Computed values

With DFT-r2SCAN, we obtain for YNiAuZn (R3m) (biaxial ε_∥ = +2.25%, (0001) plane) a strain component in the direction normal to (0001) of -2.767 %.
Calculations on Ge3SnTe4 (I-42m) with DFT-r2SCAN (remark: doubtful: it relaxed to a cell whose proportions differ from the given one's by over 8%; without LO-TO splitting) yield a highest-frequency Γ mode without LO–TO splitting of 144 cm⁻¹.
Calculations on Rb2MnI4 (I4/mmm) (biaxial ε_∥ = -0.75%, (001) plane) with r2SCAN+rVV10 yield a net magnetization of 0.00 μB per atom.
With DFT-r2SCAN, we obtain for ordered Zr0.25Ti0.75S2 (R-3m) (P = 6 GPa) a volume of 18.9 Å³/atom.
Calculations on MgSiPAs (I2_12_12_1) with DFT-HSE06 yield an enthalpy of formation of -0.45 eV per atom.
With mBJ, we obtain for YScAlN3 (P3m1) (+1.6% axial strain in the [1-100] direction) a calculated minimum direct band gap of 2.352 eV.
Calculations on La2BiO2 (I4/mmm) (-0.8% biaxial strain in the (001) plane) with revTPSS yield a calculated electronic band gap of 0.00 eV.
With Stillinger-Weber (force field), we obtain for ordered CdS0.2Se0.2Te0.6 (R3m) (+1.6% axial strain in the [0001] direction) an E(ε) − E(0) of 1.744 meV per atom and an axial stress under uniaxial loading (tensile positive) of 1.145 GPa.
Calculations on GeAlSbSe (P3m1) with SevenNet-l3i5+D3(BJ) (machine-learned potential) yield a volume of 27.2 Å³/atom.
With DFT-r2SCAN, we obtain for Ti2Cr (Cmcm) a volume of 15.1 Å³/atom.
With DFT-r2SCAN, we obtain for Ni4N (Pm-3m) (biaxial ε_∥ = -1.6%, (001) plane) an electronic DOS in a window of about ±0.2 eV centered on the Fermi energy of 1.357 states/eV per atom, a spin polarisation near the Fermi level of -63.57 %, a highest spin moment of any atom of 0.778 μB, an E(ε) − E(0) of 7.385 meV per atom and a mean in-plane stress σ_∥ (positive = tensile) of -7.640 GPa.
Calculations on RbPN2 (Fd-3m) with PBEsol+D3(BJ) yield a calculated electronic band gap of 2.90 eV.
With DFT-HSE06, we obtain for NiAs-type NbS (biaxial ε_∥ = -1.5%, (10-10) plane) an electronic DOS in a window of about ±0.2 eV centered on the Fermi energy of 0.526 states/eV per atom, a Fermi velocity averaged over the Fermi surface of 6.708 10⁵ m/s, an E(ε) − E(0) of 7.844 meV per atom and a mean in-plane stress σ_∥ (positive = tensile) of -5.511 GPa.
Calculations on Nb5Cu (Cmmm) (on the lattice of V5Cu) with DFT-HSE06 yield an electronic DOS in a window of about ±0.2 eV centered on the Fermi energy of 0.589 states/eV per atom.
Calculations on AgCd2BO4 (I-42m) (lattice fixed to that of AgZn2BO4) with LAK yield a calculated minimum direct band gap of 1.730 eV.
Calculations on CsK2BiF6 (R3) with GAM yield a calculated minimum direct band gap of 4.857 eV.
With rVV10, we obtain for alpha-Bi2SeO5 (-0.8% axial strain in the [001] direction) (remark: without LO-TO splitting) a highest-frequency Γ mode without LO–TO splitting of 745 cm⁻¹.
Calculations on Ba4ZnAl (P4/mmm) with DFT-PBEsol yield a stiffness matrix element C44 of 9.95 GPa, a direction-averaged Drude plasma frequency of 2.864 eV, a basal-plane Drude plasma energy ħω_p of 3.297 eV, an ω_p ∥ c of 1.693 eV, a bulk resistivity × MFP, directional mean of 25.84 10⁻¹⁶ Ω m² and an ab-plane ρ × λ of 20.28 10⁻¹⁶ Ω m².
Calculations on NaBeAs (P6_3/mmc) with DFT-PBEsol yield a static dielectric constant κ of 12.4.
Calculations on As2O3 (Pnma) with r2SCAN+D3(BJ) (remark: without LO-TO splitting) yield a highest-frequency Γ mode without LO–TO splitting of 726 cm⁻¹. In the lab, As2O3 (P21/c) shows a highest zone-centre phonon of 814 cm⁻¹ (Raman).
With DFT (LDA), we obtain for Li4NCl (R-3m) (biaxial ε_∥ = -0.5%, (0001) plane) (remark: doubtful) a hole conductivity effective mass (directional harmonic mean) of 0.975 m0.
With r2SCAN+rVV10, we obtain for Cu3InAl2 (P4/mmm) an electronic DOS in a window of about ±0.2 eV centered on the Fermi energy of 0.269 states/eV per atom.
With DFT-HSE06, we obtain for Hf4AlC2As (P-6m2) an electronic DOS in a window of about ±0.2 eV centered on the Fermi energy of 0.352 states/eV per atom.
With rVV10, we obtain for K2Li4BiAs (Pmm2) an aggregate shear-wave velocity V_S of 1.895 km/s and a Debye temperature derived from elastic moduli of 210.5 K.
Calculations on Ta2Nb2AsN3 (Pmm2) (-0.8% biaxial strain in the (001) plane) with MACE-MPA-0 (machine-learned potential) (remark: doubtful: it relaxed to a cell whose proportions differ from the given one's by over 8%) yield a volume of 12.6 Å³/atom.
With DFT-PBEsol, we obtain for CuO (P4_2/mmc) (+1.2% axial strain in the [001] direction) an electronic DOS in a window of about ±0.2 eV centered on the Fermi energy of 0.553 states/eV per atom, a Fermi velocity averaged over the Fermi surface of 3.019 10⁵ m/s, a direction-averaged Drude plasma frequency of 3.688 eV, a basal-plane Drude plasma energy ħω_p of 3.076 eV, an ω_p ∥ c of 4.678 eV and a bulk resistivity × MFP, directional mean of 11.86 10⁻¹⁶ Ω m².
With GAM, we obtain for rutile SnO2 (P42/mnm) a calculated electronic band gap of 0.70 eV. In experiments on it, the band gap is 3.6 eV (300 K, optical).
With r2SCAN+rVV10, we obtain for MoN2F4 (P-1) (P = 2 GPa) a net magnetization of 0.29 μB per atom.
With SevenNet-l3i5+D3(BJ) (machine-learned potential), we obtain for Rb2H2S (C2/c) a volume of 22.1 Å³/atom.
Calculations on WPd3 (I4/mmm) with DFT-r2SCAN yield a frequency of the lowest Γ-point optical mode (negative values denote imaginary frequencies) of 118.4 cm⁻¹.
Calculations on bcc V with DFT-r2SCAN yield a volume of 13.3 Å³/atom. Measurements on it find a volume of 13.83 Å³/atom (298 K, diffraction).
Calculations on ordered Sc0.25Ga0.25Al0.5N (P-42m) (-3% axial strain in the [001] direction) with DD-r2SCANH yield a calculated minimum direct band gap of 5.174 eV.